First-principles data

## fluorite HfO2
HSE06@PBE results
calculated band gap: 5.6 eV
experiment: HfO2 (phase not stated): band gap 6.0 eV (gate dielectric)

## ZrN (Fm-3m), on the lattice of NbN
r2SCAN results
mean distance to the nearest neighbour: 2.205 Å
mean distance from the Zr site to its 6 nearest neighbours: 2.205 Å

## SnGeSi2O8 (P2/m), -0.75% biaxial strain in the (001) plane
PBEsol results
volume: 9 Å³ per atom

## rhombohedral SrSc2NbO6 (strontium scandium niobium oxide) (R32)
MACE-MPA-0 (machine-learned potential) results
remark: without LO-TO splitting
highest zone-center phonon: 723 cm⁻¹

## ScGa3Al2P6 (P3m1)
PBEsol results
remark: without LO-TO splitting
highest zone-center phonon: 450 cm⁻¹

## trigonal KCdLuH6 (potassium cadmium lutetium hydride) (P3m1)
PBEsol results
formation energy: -0.1 eV per atom

## CdCl2-type NiI2
vdW-DF2 results
remark: not the ground state
volume: 33 Å³ per atom

## H2SeO4 (P212121)
r2SCAN+rVV10 results
remark: doubtful
hole mass (harmonic mean over directions): 4.434 m_e

## trigonal MoWS2Se2 (P3m1), -4.5% equibiaxial strain in (0001)
r2SCAN+D3(BJ) results
energy relative to the unstrained cell: 70.63 meV/atom
mean in-plane stress, positive in tension: -14.16 GPa

## RhCuAl4 (P4/mmm)
PBEsol results
density of states within about 0.2 eV of the Fermi level: 0.480 states/eV per atom

## trigonal Hg2SSe (P3m1), -1.5% equibiaxial strain in (0001)
PBE0 results
calculated band gap: 0.0 eV

## tetragonal ZrSrO3, +1.6% uniaxial deformation along [001], cell otherwise fixed
PBEsol results
calculated smallest direct gap: 3.597 eV

## tetragonal Mo-Co-Pt compound Mo5Co3Pt2 (P4/mmm)
PBE results
density of states within about 0.2 eV of the Fermi level: 0.693 states/eV per atom

## HoFeO3 (Pnma)
PBE+U results
lattice constant a: 5.623 Å
lattice constant b: 7.680 Å
lattice constant c: 5.296 Å
experiment: a = 5.591, b = 7.602, c = 5.278 Å (diffraction, on the paper's own axes)

## tetragonal Pb4CdSe5 (lead cadmium selenide) (I4/mmm)
GFN1-xTB (tight binding) results
remark: without LO-TO splitting
highest zone-center phonon: 171 cm⁻¹

## rock-salt GeS (Fm-3m)
rev-vdW-DF2 results
density: 4.390 g/cm³
mean distance to the nearest neighbour: 2.705 Å
lattice constant a: 5.411 Å
shortest distance from Ge to another atom: 2.705 Å
experiment: GeS (amorphous): density 3.31 g/cm³ (freshly precipitated powder)

## monoclinic WReS4 (tungsten rhenium sulfide) (Cm), +3% equibiaxial strain in (100)
r2SCAN+D3(BJ) results
longest distance from W to its first shell of neighbours: 2.449 Å
strain normal to the (100) plane: -2.234 %

## monoclinic Al2In4P3N3 (Cm)
PBEsol results
mean distance from the N site to its 4 nearest neighbours: 2.142 Å

## orthorhombic LaYAl2O6 (lanthanum yttrium aluminum oxide) (Imm2)
PBE results
remark: doubtful: it includes the strain energy of another functional's geometry
formation energy: -3.3 eV per atom

## hexagonal Ge3Si3N8 (P-6), +2% equibiaxial strain in (0001)
PET-OMAD-S (machine-learned potential) results
remark: without LO-TO splitting
highest zone-center phonon: 932 cm⁻¹

## rhombohedral TaLi2SbO6 (R3), -1.2% equibiaxial strain in (11-20)
PBEsol results
lattice constant a: 5.104 Å
lattice constant c: 13.52 Å
density: 6.676 g/cm³
mean distance to the nearest neighbour: 1.956 Å
shortest distance from O to its first shell of neighbours: 1.946 Å
longest distance from O to its first shell of neighbours: 2.015 Å

## monoclinic Sc6BN7 (C2/m)
HSE06 results
remark: doubtful: the step to a band edge, which was taken from another method's bands, may not hold here
calculated smallest direct gap: 1.723 eV

## Tb8FeAl3 (P63mc)
PBE results
lattice constant a: 10.26 Å
lattice constant c: 6.832 Å

## tetragonal Sr2ZrTiO6 (strontium zirconium titanium oxide) (P4/mmm)
r2SCAN results
calculated smallest direct gap: 2.959 eV

## HP3-SiS2
PET-OMat-S+D3(BJ) (machine-learned potential) results
remark: without LO-TO splitting
highest zone-center phonon: 543 cm⁻¹
experiment: SiS2 (bulk chain structure of edge-sharing tetrahedra, Ibam): highest zone-centre phonon 630 cm⁻¹ (Raman)

## monoclinic CsLiCoF4 (cesium lithium cobalt fluoride) (P21/c)
PBE+U results
calculated gap between filled and empty bands at the mesh's k-points, which can be wider than the band gap (0 if under 0.1 eV): 3.79 eV

## HfTiO4 (I-4m2), -0.8% biaxial strain in the (001) plane
mBJ results
calculated band gap: 3.3 eV
experiment: HfTiO4 (orthorhombic, Pbcn): optical gap 3.42 eV (film, as deposited, indirect allowed transition, XPS Hf:Ti 0.48:0.52, optical absorption)

## C14 Fe2Hf
PBEsol results
magnetic moment: 0.9 μB per atom
experiment: Fe2Hf (MgCu2 type, Fd-3m): saturation moment per atom 0.973 μB

## rhombohedral SrBaNI (R3m)
PBE results
electron effective mass: 0.24 electron masses

## ZB InAs, -1.5% uniaxial deformation along [111]
GFN1-xTB (tight binding) results
volume: 28 Å³ per atom
experiment: unstrained InAs (F-43m): volume 27.79 Å³/atom (diffraction)

## ZnGeO2 (Cmc21)
rev-vdW-DF2 results
density: 5.927 g/cm³
mean distance to the nearest neighbour: 1.910 Å
lattice constant a: 4.300 Å
lattice constant b: 4.757 Å
lattice constant c: 9.314 Å
mean distance from the Zn site to its 4 nearest neighbours: 2.143 Å

## tetragonal Fe-Co-Pt compound Fe5Co3Pt2 (P4/mmm)
PBE results
formation energy: -0.1 eV per atom